Computed values

[r2SCAN+U] rhombohedral Hg2NiO6Te in No. 148: Curie-Weiss temperature θCW = -38 K
[r²SCAN] tetragonal NbO6RuSr2 in No. 87: CIELAB lightness = 60, CIE 1976 a* coordinate = 5, yellowness (b*) = 5, CIE 1976 a,b chroma = 7
[r²SCAN] Hf3AuC in Cmcm: ε′(633 nm) = -1.5, imaginary permittivity ε″ at 633 nm = 18
[r2SCAN+rVV10] orthorhombic AuSY3 in No. 62: mean Bader charge on yttrium atoms = 1.43 e, mean Bader charge on gold atoms = -2.54 e, mean Bader charge on sulfur atoms = -1.74 e
[r2SCAN shifted to the HSE06 gap] rhombohedral CaO12P3SbTi in No. 161: n∞ = 1.79, high-frequency dielectric constant = 3.21, n(589 nm) = 1.84, long-wavelength birefringence = 0.011, birefringence value (Δn) at λ = 589 nm = 0.010, Abbe no. = 25
[r2SCAN+rVV10] triclinic Te5Tl5U in No. 2: density-of-states mass of conduction electrons = 3.7 m_0, conduction band effective density of states Nc at 300 K = 1.8e+20 cm⁻³, energy of the next same-spin conduction band above the lowest conduction band = 0.04 eV, mh* = 0.75 m_0, density-of-states mass md* for holes = 1.4 m_0, hole effective density of states (Nv) at 300 K = 4.4e+19 cm⁻³
[HSE] Ti3VS6 in P-31c: computed minimum direct energy gap = 0.72 eV
[r2SCAN+rVV10 shifted to the HSE06 gap] monoclinic C6H6N4S4 in No. 15: refractive index at 589 nm at 40° to the c axis = 1.78, b-axis refractive index at 589 nm = 1.95, refractive index at 589 nm in a direction 30° from the a axis = 2.13
[r²SCAN] wurtzite indium monoarsenide in No. 186: r2SCAN gap without SOC = 0.20 eV [measured: InAs (wurtzite, P63mc): band gap 0.48 eV (nanostructure, 10 K, polarized photocurrent spectroscopy)]
[r²SCAN] AgZn3GaS5 in P1: Ag 4d orbital occupancy per atom = 9.8, VBM-referenced center of mass of the occupied Ag 4d partial DOS = -2.59 eV, Zn 3d orbital occupancy per atom = 10, VBM-referenced center of mass of the occupied Zn 3d partial DOS = -6.40 eV, Ga 4s orbital occupancy per atom = 1.0, VBM-referenced center of mass of the occupied Ga 4s partial DOS = -8.24 eV
[r²SCAN] rhombohedral O12PtY6 in No. 148: ΔEf = -3.15 eV per atom
[r²SCAN] monoclinic Co4GaSc4 in No. 12: first-neighbor distance r(Co–Co) = 2.17 Å, NN Co–Ga separation = 2.45 Å, NN Sc–Co separation = 2.63 Å
[r²SCAN] Mg2Ir3In in Cmmm: 450 nm reflectance = 50 %, 550 nm reflectance = 50 %, 633 nm reflectance = 51 %, 650 nm reflectance = 50 %
[r²SCAN] trigonal O6OsRhSr in No. 149: average on-site plus induced spin moment μs per Os = 1 μ_B
[r²SCAN] tetragonal Rh3Ti4Zn in No. 123: bare plasma frequency ωpl = 3.77 eV, rms electron group velocity at EF = 3.20 ×10⁵ m/s, ρλ = 12.2 ×10⁻¹⁶ Ω m², ωp,min = 3.38 eV, maximum plasma energy ħω_p = 3.95 eV, resistivity scaling figure of merit ρλ for the best axis = 10.8 ×10⁻¹⁶ Ω m²
[r²SCAN] triclinic F6Li2O2PSb in No. 1: NN P–O separation = 1.48 Å, NN P–F separation = 1.54 Å, NN Li–F separation = 1.80 Å, NN Sb–F separation = 1.93 Å